{"formula": "As₂BaGeO₈", "sg": "C2/m", "case": "-1% biaxial strain in the (001) plane", "xc": "DFT-PBEsol", "energy relative to the unstrained structure [meV/atom]": 1.570, "direction-averaged in-plane stress σip (positive for tension) [GPa]": -1.827}
{"formula": "AuLiLu₂O₂Te₂", "sg": "P4̄m2", "xc": "MACE-MPA-0 (machine-learned potential)", "C44 [GPa]": 7.54, "isotropic Poisson ratio (VRH)": 0.355, "polycrystalline longitudinal sound velocity [km/s]": 3.081, "vt (polycrystal) [km/s]": 1.462, "Debye temperature ΘD from the average sound velocity [K]": 182.1}
{"formula": "AlBGa₃P₅", "sg": "R3m", "case": "-2.25% uniaxial strain along [11-20], other dimensions held", "xc": "PET-MAD-S 1.6+D3(BJ) (machine-learned potential)", "remark": "without LO-TO splitting", "highest phonon wavenumber at q = 0 (without LO–TO splitting) [cm⁻¹]": 716}
{"formula": "hcp Co", "sg": "P63/mmc", "case": "+3% shear strain between [1-100] and [0001]", "xc": "DFT-r2SCAN", "density of states within about 0.2 eV of the Fermi energy [states/eV per atom]": 0.782, "mean Fermi velocity ⟨vF⟩ [10⁵ m/s]": 3.588, "spin polarization near the Fermi level [%]": -68.25, "maximum atom-resolved spin moment [Bohr magnetons]": 1.825, "energy relative to the unstrained structure [meV/atom]": 2.482, "shear stress [GPa]": 2.600, "experiment": "unstrained Co (P63/mmc): ordered moment = 1.72 μB (for Co, 0 K, neutron diffraction)"}
{"formula": "CuSe2", "sg": "P63/mmc", "xc": "DFT-PBEsol", "bulk resistivity × MFP, c direction [10⁻¹⁶ Ω m²]": 11.02}
{"formula": "C₂SiTi₂W", "sg": "P6₃mc", "xc": "PET-OMAD-S (machine-learned potential)", "min. optical phonon freq. at Γ (imag. as negative) [cm⁻¹]": 66.33}
{"formula": "Mg₂S₄Si", "sg": "Fd3̄m", "xc": "DFT-r2SCAN", "D_calc [g/cm3]": 2.590, "avg. NN distance rNN [Å]": 2.276, "length of lattice vector a [Å]": 10.17, "average distance from the S site to its first coordination shell [Å]": 2.160}
{"formula": "Ti6IrBi", "sg": "Pm-3", "case": "+0.5% biaxial strain in the (001) plane", "xc": "HISS", "average volume per atom [Å^3/atom]": 16.8}
{"formula": "GaAs", "sg": "P63/mmc", "xc": "WC", "average volume per atom [Å^3/atom]": 19.1, "experiment": "GaAs (F-43m): volume = 22.59 Å³/atom (diffraction)"}
{"formula": "CsSe₃YZn", "sg": "Cmcm", "xc": "vdW-DF-cx", "theoretical band gap [eV]": 2.11, "experiment": "band gap = 2.29 eV (orthorhombic, single crystal, (001) face)"}
{"formula": "BaCu₂Rh", "sg": "R3̄m", "xc": "BEEF-vdW", "theoretical band gap [eV]": 0.00}
{"formula": "ScAgS2", "sg": "C2", "xc": "PET-OMAD-S (machine-learned potential)", "B0 [GPa]": 75}
{"formula": "Ca4Ru", "sg": "Pm-3m", "xc": "DFT-HSE06", "density of states within about 0.2 eV of the Fermi energy [states/eV per atom]": 0.531, "GH [GPa]": 15.28, "polycrystalline Young's modulus (Hill) [GPa]": 39.06, "C11 [GPa]": 61.02, "C12 [GPa]": 13.47, "C44 [GPa]": 11.28}
{"formula": "AuFe₂Zn", "sg": "P4/mmm", "xc": "DFT-PBEsol", "average volume per atom [Å^3/atom]": 13.2}
{"formula": "Al₂As₄BGa", "sg": "Amm2", "xc": "WC", "average volume per atom [Å^3/atom]": 20.4}
{"formula": "KN₂P", "sg": "Fd3̄m", "xc": "DFT-HSE06", "theoretical band gap [eV]": 3.89}
{"formula": "ordered Mg₀.₅Zn₀.₅SiSb₁.₅P₀.₅", "sg": "P1", "case": "-0.8% uniaxial strain along [001]", "xc": "PBEsol+D3", "theoretical band gap [eV]": 0.67}
{"formula": "HfSSe", "sg": "P3m1", "case": "-4.5% biaxial strain in the (0001) plane", "xc": "DFT (LDA)", "remark": "doubtful: the gap is so narrow that the bands may be crossed or inverted", "theoretical lowest direct band-gap energy E_dir [eV]": 1.164}
{"formula": "RhScBr6", "sg": "C2", "xc": "rVV10", "GH [GPa]": 9.92, "polycrystalline Young's modulus (Hill) [GPa]": 25.49, "isotropic Poisson ratio (VRH)": 0.284}
{"formula": "AlCu₃Ga₂S₆", "sg": "C2/m", "xc": "DFT-PBEsol", "remark": "doubtful", "static k value": 12.5}
{"formula": "ordered CaTe₀.₂Se₀.₈", "sg": "Immm", "case": "at 0.5 GPa", "xc": "DFT-HSE06", "theoretical lowest direct band-gap energy E_dir [eV]": 2.760}
{"formula": "Ca₃RbSr₂", "sg": "P4/mmm", "xc": "PET-MAD-S 1.6 (machine-learned potential)", "formation energy from the elements [eV atom⁻¹]": 0.09}
{"formula": "Ag₂AuZn", "sg": "C2/m", "xc": "DFT-PBEsol", "theoretical band gap [eV]": 0.00}
{"formula": "Pd2InAl", "sg": "P4/mmm", "xc": "DFT-r2SCAN", "room-temperature resistivity [micro-ohm cm]": 8.6}